Computed values

NaAlTe2 in R-3m / PBEsol / theoretical E_g^dir 0.794 eV
AgZn2AlTe4 in I-42m, under 1.5 GPa pressure / HSEsol / theoretical E_g^dir 2.152 eV
Ag2InGaTe4 in I-42m / HSE06 / theoretical E_g^dir 0.605 eV [lab value: AgGa0.5In0.5Te2 (alloy, I-42d): band gap 1.16 eV (film, 295 K, optical absorption edge)]
Cd4Zn3S5Te2 in R3m, under 4.5 GPa pressure / HISS / theoretical E_g^dir 0.757 eV
MgSe in P4_2/mnm / PBEsol+D3(BJ) / theoretical E_g^dir 2.511 eV [lab value: MgSe (zincblende, F-43m): band gap 4.0 eV]
alpha-ZnP2 in P43212, -1.5% uniaxial strain along [001] / HSE06 / theoretical E_g^dir 2.184 eV [lab value: unstrained ZnP2 (P43212): smallest direct gap 2.46 eV (at an unstated temperature)]
AlB4N3P2 in Imm2 / PBE0 / theoretical E_g^dir 2.484 eV
Mg3HgS4 in P-43m, under 1 GPa pressure / DD-RSH-CAM / theoretical E_g^dir 3.633 eV
Cd3Zn2S4Se in R3m, under uniaxial strain of -1.5% in the [11-20] direction, other dimensions fixed / HSE06 / theoretical E_g^dir 1.710 eV / elastic strain energy 1.573 meV atom⁻¹ / longitudinal stress in uniaxial tension (+) or compression (−) -1.419 GPa
BaZrP2O8 in P-3m1 / BEEF-vdW / theoretical E_g^dir 4.071 eV
BaCa4O5 in C2/m / LDA / theoretical E_g^dir 3.005 eV
Ga4PAs2Sb in P-4m2 / r2SCAN-L / theoretical E_g^dir 0.546 eV
Cd4S2SeTe in P-4m2 / r2SCAN / theoretical E_g^dir 0.940 eV
In5AlP4As2 in P3m1, +0.8% (0001) biaxial strain / PBEsol+SOC / theoretical E_g^dir 0.279 eV
chalcopyrite AgInTe2, -2.4% biaxial (100) strain at constant perpendicular cell length / M11 / theoretical E_g^dir 5.157 eV [lab value: unstrained AgInTe2 (I-42d): smallest direct gap 1.12 eV (300 K, absorption)]
Mg2Hg2SSe3 in P3m1 / HSE06 / theoretical E_g^dir 0.958 eV
Ca3CdO4 in Pmmm, -1.5% biaxial strain in the (001) plane, other dimensions held / DD-r2SCANH / theoretical E_g^dir 5.598 eV
MgNb2O6 in C2/m, using the MgV2O6 cell parameters / HLE16 / theoretical E_g^dir 4.041 eV [lab value: unstrained MgNb2O6 (Pbcn): optical gap 4.2 eV (single crystal, 15 K, optical absorption edge)]
YSbSe4 in P-1, at 0.5 GPa / rVV10 / theoretical E_g^dir 0.429 eV
MgHgSn2P4 in I-4, +1.6% uniaxial strain along [001] / LAK / theoretical E_g^dir 1.330 eV
Ag2B2TeS2Se in C2, +3.6% biaxial (001) strain at constant perpendicular cell length / RS-DDH / theoretical E_g^dir 2.241 eV
delafossite CuAlO2 in R-3m, -2% strain applied along the [0001] axis / HSE06 / theoretical E_g^dir 4.019 eV
HgZn4S5 in I-4m2 / r2SCAN / theoretical E_g^dir 1.693 eV
SnSi3O8 in Pmmm, using the GeSi3O8 cell parameters / mBJ / theoretical E_g^dir 5.922 eV
MgHg3SSe2Te in Cm / rMGGAC / theoretical E_g^dir 1.137 eV
NaCdIrH6 in F-43m, under 5 GPa pressure / HISS+SOC / theoretical E_g^dir 5.577 eV
Cs2GeCl5Br in I4mm / PBEsol / theoretical E_g^dir 1.732 eV
YSH in P63/mmc, +1% biaxial strain in the (11-20) plane / SCAN0 / theoretical E_g^dir 3.934 eV / elastic strain energy 1.550 meV atom⁻¹ / average of the two in-plane principal stresses (tension taken as positive) 2.137 GPa
BaPb2V6O18 in C2, under +4.5% shear between [001] and [010] / TPSS / theoretical E_g^dir 2.841 eV
Cs2Cd2BrCl5 in Cm / HSE06 / theoretical E_g^dir 4.351 eV
Cd3Zn5O8 in P3m1, using the Mg3Zn5O8 cell parameters / r2SCAN+rVV10 (remark: doubtful: the gap is so narrow that the bands may be crossed or inverted) / theoretical E_g^dir 0.019 eV
CsCl2 in I4/mmm / r2SCAN+D4 / theoretical E_g^dir 2.642 eV